According to r2SCAN meta-GGA, PtPd2NiSi4 (Pm) has a D(E) averaged from about 0.4 eV below to about 0.4 eV above E_F of 0.263 states/eV per atom.

At the DFT (PBEsol) level, a neutral barium vacancy defect in BaAl2 (Fd-3m) (cell size N_atoms = 24) shows a D(E) averaged from about 0.4 eV below to about 0.4 eV above E_F of 0.533 states/eV per atom.

At the SevenNet-0 (machine-learned potential) level, LiInNb2N4 (F222) shows a mean atomic volume of 11.0 A^3/atom.

At the DFT (PBE) level, InAl3 (Pmmm) shows a ΔH_f of 0.12 eV/atom.

At the PBEsol+D3 level, a two-dimensional crystal of CdI2-type tin diselenide (2L) shows a cleaving energy of 0.39 J m-2.

At the r2SCAN meta-GGA level, a (001)-oriented film of In (indium) (thickness ≈ 7 Å, Fe substituted for the outermost In) shows a vacuum work function of 4.36 eV.

According to PET-MAD-S 1.6 (machine-learned potential), the (110) surface of zinc-blende GaP (F-43m) (5.8 Å film) has a γ_surf of 0.94 J m-2. As measured, it has a surface energy of 1.9 J/m² (zinc-blende, (110) face).

According to HSE06 hybrid DFT, Sb2Se3 (antimony selenide) (Pnma) (remark: doubtful: the k-points may have missed a band edge, or a crossing of bands) has a calculated E_g of 1.28 eV. As measured, it has a band gap of 1.2 eV (orthorhombic).

According to DFT (PBE), Na2CoRuO4(010) surface (C2/m) (7.6-Å-thick slab) has a D(E) averaged from about 0.2 eV below to about 0.2 eV above E_F of 0.440 states/eV per atom, a near-E_F spin polarization of -58.29 % and a maximum spin magnetic moment on a single atom of 2.480 Bohr magnetons.

At the DFT (PBEsol) level, rock-salt calcium oxide(110) surface (Fm-3m) (13.3-Å-thick slab) (remark: doubtful: it includes the strain energy of another functional's geometry) shows a γ_surf of 1.60 J m-2. Experiment gives CaO (Fm-3m) a mean surface energy of 1.3 J/m².

According to rSCAN, W2ReO9 (Cmmm) has a D(E) averaged from about 0.4 eV below to about 0.4 eV above E_F of 0.130 states/eV per atom.

At the RPBE level, a neutral antimony vacancy defect in In2AlGaAs3Sb (Pm) (cell size N_atoms = 32) (remark: doubtful: the moment doesn't fit the electron count, so bands are partly filled on this k-mesh) shows a total spin magnetic moment of the cell of 0.503 Bohr magnetons and a maximum spin magnetic moment on a single atom of 0.190 Bohr magnetons.

At the DFT (PBE) level, a neutral nickel vacancy defect (next to 3 Au, 2 Bi, 3 In and 3 Ni) in Ni2AuInBi (P3m1) (30-atom host supercell, chemical potentials taken from the elemental phases) (remark: doubtful: it includes the strain energy of another functional's geometry) shows a formation energy E_f of -0.38 eV.

According to r2SCAN meta-GGA, cubic zinc sulfide(110) surface (11.6-Å-thick slab) has a CBM depth below vacuum of 3.41 eV. Experimentally, the (110) surface of ZnS (F-43m) has an electron affinity of 3.8 eV ((110) face, photoemission ionisation energy minus band gap).

At the PBE+D3(BJ) level, a neutral selenium vacancy defect (site 1 of 3) in Sn4S5Se3 (Pm) (cell size N_atoms = 24) shows a mean outward NN displacement Δr around the defect of 0.017 Å and a greatest distance moved by any host atom of 0.623 Å.

According to PBE0@PBE, 2H-SiGe(11-20) surface (9.9 Å thick hydrogen-passivated film) has a CBM depth below vacuum of 2.70 eV.

According to HSE06 hybrid DFT, In2AlNP2(11-20) surface (P3m1) (3.8-Å-thick slab) has a calculated E_g of 2.77 eV.

At the LDA+U level, a phosphorus-on-oxygen substitution (site 3 of 4) in ZrTi3O8 (P2) (substituted fraction x = 1/16) shows a total spin magnetic moment of the cell of 1 Bohr magnetons and a maximum spin magnetic moment on a single atom of 0.462 Bohr magnetons.

According to r2SCAN+D3(BJ), a two-dimensional crystal of GeSSe (P21/m) (3L) has a VBM depth below vacuum of 5.80 eV.

According to DFT (PBE), Zn3CdS4 (P-43m) has a calculated E_g of 1.68 eV. In experiments on Cd0.25Zn0.75S (alloy, P63mc), the band gap is 3.2 eV (film, optical absorption).

At the r2SCAN+SOC level, CdHgBe2S4(11-20) surface (P3m1) (7.5-Å-thick slab) (remark: doubtful: it includes the strain energy of another functional's geometry) shows a γ_surf of 0.12 J m-2.

According to MS2, ZB gallium arsenide(110) surface (16.3-Å-thick slab) (remark: doubtful: it includes the strain energy of another functional's geometry) has a γ_surf of 0.71 J m-2. As measured, the (110) surface of GaAs (F-43m) has a surface energy of 0.76 J/m² (single crystal, (110) face, double cantilever beam).

According to DFT (PBEsol), Mg4AlIn3P4O20 (P1) has a highest Γ-point phonon frequency of the simulation cell of 1086 cm-1.

At the DFT (PBEsol) level, TiIrO4 (Cmmm) shows a mean atomic volume of 10.5 A^3/atom.

According to DFT (PBEsol), FeCoAs2(100) surface (Pmn21) (10.2-Å-thick slab) (remark: doubtful) has a γ_surf of 1.91 J m-2.

At the HSE06@PBE level, a two-dimensional crystal of Hf4ZrSe10 (C2/m) (layer count 1) shows a VBM depth below vacuum of 5.99 eV.

At the r2SCAN meta-GGA level, wurtzite mercury telluride(10-10) surface (16.0-Å-thick slab) shows a VBM depth below vacuum of 5.01 eV. When HgTe (F-43m) is measured, the ionisation energy is 5.5 eV (photoelectric threshold).

At the DFT (PBEsol) level, Zr3Ti5N4 (Amm2) shows a lattice parameter a of 6.219 Å, a unit-cell parameter b of 6.947 Å and a lattice parameter c of 7.450 Å.

According to DFT-LDA, a neutral selenium vacancy defect in 2H-tungsten diselenide (W-rich limit, 24-atom supercell) (remark: doubtful: it includes the strain energy of another functional's geometry) has a formation energy E_f of 2.52 eV.

According to PET-OMAD-S (machine-learned potential), Au3AgIn (P3m1) has an elastic stiffness c11 of 121.9 GPa, an elastic stiffness c12 of 120.5 GPa, an elastic stiffness c13 of 85.95 GPa, an elastic stiffness c33 of 159.9 GPa and an elastic stiffness c44 of 10.52 GPa.

According to DFT (PBEsol), body-centered cubic tantalum has a mean atomic volume of 17.7 A^3/atom. Experiment gives Ta (Im-3m) a volume of 18.01 Å³/atom (diffraction).

At the HSE06 hybrid DFT level, a two-dimensional crystal of TiS3 (titanium trisulfide) (P21/m) (layer count 1) shows a calculated min. direct gap of 1.125 eV. In experiments on bulk TiS3 (P21/m), the band gap is 0.9 eV (77 K, photocurrent spectroscopy).